Calculated properties

With r2SCAN, we obtain for Co$_6$PdPt$_5$ (Immm, no. 71) (+0.8% (001) biaxial strain) a computed bandgap of 0.00 eV.
Calculations on ZnTa$_2$Br$_6$ (C2/m, no. 12) (lattice fixed to that of Ta$_2$CdBr$_6$) with r2SCAN+D3(BJ) yield a computed bandgap of 0.00 eV.
With PBE0-1/3, we obtain for CrRbSe$_2$O$_8$ (P$\bar{3}$, no. 147) (two-up, one-down spin sequence) a computed bandgap of 6.72 eV.
Calculations on Hf$_3$Te (I$\bar{4}$, no. 82) with r2SCAN yield a computed bandgap of 0.00 eV.
Calculations on Cr2InTaO6 (R3) with HISS (remark: doubtful: this method may have relaxed the cell to another structure than the given one) yield a computed bandgap of 1.55 eV.
Calculations on an isolated sheet of ordered PbS$_{0.5}$Se$_{0.5}$ (biaxial strain ε$_∥$ = +1.6%) with HSEsol yield a computed bandgap of 1.92 eV.
Calculations on C$_6$H$_4$INO$_2$ (P$\bar{1}$, no. 2) (under an applied pressure of 1.5 GPa) with M11-L yield a computed bandgap of 3.03 eV.
Calculations on Fe$_5$Si$_2$Ge (I4/mmm, no. 139) with r2SCAN yield a computed bandgap of 0.00 eV.
With HSE06, we obtain for VInCd$_2$As$_4$ (I$\bar{4}$, no. 82) (+1.5% (001) biaxial strain, out-of-plane dimension fixed) (remark: doubtful: the k-points may have missed a band edge, or a crossing of bands) a computed bandgap of 0.56 eV.
Calculations on BiCuBaS$_3$ (P2$_1$/m, no. 11) (uniaxial [010] strain of -0.75%) with PBEsol yield a computed bandgap of 0.98 eV.
Calculations on ordered Si$_{1.5}$Sn$_{0.5}$C (P3m1, no. 156) (+1.5% (0001) biaxial strain, out-of-plane dimension fixed) with PBEsol yield a computed bandgap of 0.00 eV.
Calculations on Ca$_4$Sr$_4$Ba (I4/mmm, no. 139) with HSE06 yield a computed bandgap of 0.00 eV.
With LC-ωPBE, we obtain for NbTaSr$_4$Li$_6$N$_8$ (C2, no. 5) a computed bandgap of 8.85 eV.
With r2SCAN, we obtain for PbGeS$_2$O$_8$ (R$\bar{3}$m, no. 166) a computed bandgap of 3.52 eV.
With PBEsol, we obtain for InLa$_6$Se$_8$ (Fm$\bar{3}$m, no. 225) a computed bandgap of 0.00 eV.
As measured, unstrained CaF2 (Fm-3m) has a band gap of 12.0 eV (approximate value). Calculations on cubic calcium fluoride (+1.5% (110) biaxial strain) with HSE03 yield a computed bandgap of 8.94 eV.
With HSE06, we obtain for Nb$_3$O$_5$ (P1, no. 1) a computed bandgap of 0.40 eV.
With r2SCAN+D3(BJ)-ATM, we obtain for C8H26Al2N4 (P-1) a computed bandgap of 4.08 eV.
With HSE06+D3, we obtain for C$_{28}$H$_{16}$N$_2$ (C2/c, no. 15) (under an applied pressure of 3 GPa) a computed bandgap of 2.03 eV.
Calculations on MgBeZn2Te4 (P3m1) with HSE06 yield a computed bandgap of 2.59 eV.
With SOGGA11, we obtain for VGeO4 (Pmmn) a computed bandgap of 0.00 eV.
Measurements on SnSSe (alloy, P-3m1) find a band gap of 1.59 eV (nanostructure, diffuse reflectance). Calculations on SnSSe (R3m) with optB86b-vdW yield a computed bandgap of 0.00 eV.
With optB88-vdW, we obtain for AlTlSrSe$_4$ (P4/nbm, no. 125) a computed bandgap of 0.52 eV.
Calculations on AgBC4PN3 (R3m) (+1.2% uniaxial strain along [11-20]) with PBEsol+D3 yield a computed bandgap of 3.88 eV.
As measured, unstrained TaSrNO2 (I4/mcm) has an optical gap of 2.1 eV (powder, diffuse reflectance onset). With PBEsol, we obtain for TaSrNO$_2$ (Ima2, no. 46) (-1.5% (001) biaxial strain) a computed bandgap of 0.97 eV.
With PBEsol+DMFT, we obtain for AlCo$_6$ (R$\bar{3}$, no. 148) a computed bandgap of 0.00 eV.
Calculations on SbInO$_3$ (Pnma, no. 62) with PBEsol yield a computed bandgap of 1.68 eV.
Calculations on SbSe$_2$ (C2/m, no. 12) (+2% (001) biaxial strain, out-of-plane dimension fixed) with GW (G0W0 from r2SCAN) yield a computed bandgap of 1.25 eV.
With PBE0, we obtain for Al$_4$Ga$_4$P$_5$As$_3$ (Pmm2, no. 25) (under an applied pressure of 8 GPa) a computed bandgap of 2.57 eV.
Experimentally, SiO2 (amorphous, fused silica) has a band gap of 9.0 eV (298 K). Calculations on high cristobalite (silica) with HSE06@PBE yield a computed bandgap of 7.21 eV.
Calculations on Cu$_4$Zr$_4$Si$_3$Ge (Pm, no. 6) (lattice fixed to that of Zr$_4$Ir$_4$Si$_3$Ge) with HSE06 yield a computed bandgap of 0.00 eV.
Calculations on Si$_3$As$_4$ (P$\bar{4}$3m, no. 215) with HSE06+D3(BJ) yield a computed bandgap of 0.95 eV.